VN (vanadium nitride) (P6<sub>3</sub>mc) | GGA-PBEsol | V/N: 10.4 Å^3/atom [experiment: VN (Fm-3m): volume = 8.82 Å³/atom (293 K, diffraction)]